Computed values

Ni2AuGa in P4/mmm, (001) biaxial strain, ε = +2.4% by HSE12s => theoretical band-gap energy 0.0 eV
Nb2S5 in C2/c by sX-LDA => theoretical band-gap energy 0.0 eV
Pb2CaSbBr2Cl in P4/mmm by DFT-HSE06 => theoretical band-gap energy 0.0 eV
Li3TaO4 in C2/m, (001) biaxial strain, ε = +1% by DFT-HSE06 => theoretical band-gap energy 3.9 eV; vs expt.: unstrained Li3TaO4 (alloy, Fm-3m): band gap 4.65 eV
Nb3ZnPt4 in I4/mmm by DFT-HSE06 => theoretical band-gap energy 0.0 eV
ScVB4 in Immm, same cell size and shape as ScTaB4 by MS0 => theoretical band-gap energy 0.0 eV
SrS2 in C2/c, on the lattice of SrSe2 by HSE12 => theoretical band-gap energy 3.0 eV; vs expt.: SrS2 (C2/c): band gap 2.47 eV (nanostructure, diffuse reflectance)
AlN in F-43m by PBE0 => theoretical band-gap energy 5.3 eV; vs expt.: band gap 5.34 eV (zinc blende, indirect)
ScGa2AlN4 in P-4m2, (110) biaxial strain, ε = -1% by rSCAN => theoretical band-gap energy 2.8 eV
Al7As5Sb2 in R3m by DFT-HSE06 => theoretical band-gap energy 1.2 eV
TiWCu2Ge4 in P4mm by DFT-HSE06 => theoretical band-gap energy 0.0 eV
CrFeIr2 in I-4m2 by DFT (LDA) => theoretical band-gap energy 0.0 eV
MgAg4P2 in P42/mnm by rVV10 => theoretical band-gap energy 0.0 eV
La2RhZnC in P4/mmm by DFT-HSE06 => theoretical band-gap energy 0.0 eV
Sr2OPo in P4/nmm by RS-DDH => theoretical band-gap energy 3.0 eV
Cs2PdH6 in Fm-3m, at 3 GPa by DD-PBE0 => theoretical band-gap energy 5.5 eV
PtRhB2 in I-4m2, at 4.5 GPa by DFT-HSE06 => theoretical band-gap energy 0.0 eV
wurtzite BAs in P63mc, -3% uniaxial strain along [0001] by DFT-HSE06 => theoretical band-gap energy 1.6 eV; vs expt.: unstrained BAs (zincblende, F-43m): band gap 1.82 eV
rock-salt YP by DFT-HSE06 => theoretical band-gap energy 0.0 eV; vs expt.: band gap 1.0 eV
Sr3AsSb in Pmmn, same cell size and shape as Sr3AsBi by DFT (LDA) => theoretical band-gap energy 0.8 eV
Mg2CoSn in P63/mmc by BLYP => theoretical band-gap energy 0.0 eV
BaSr5SSe3Te2 in Cm, -2.4% uniaxial strain parallel to [100] by DD-RSH-CAM => theoretical band-gap energy 3.2 eV
CsIF in I4/mmm by DFT-PBEsol => theoretical band-gap energy 1.9 eV
SnSSe in P3m1 by HSE06+D3(BJ) => theoretical band-gap energy 1.4 eV; vs expt.: SnSSe (alloy, P-3m1): band gap 1.59 eV (nanostructure, diffuse reflectance)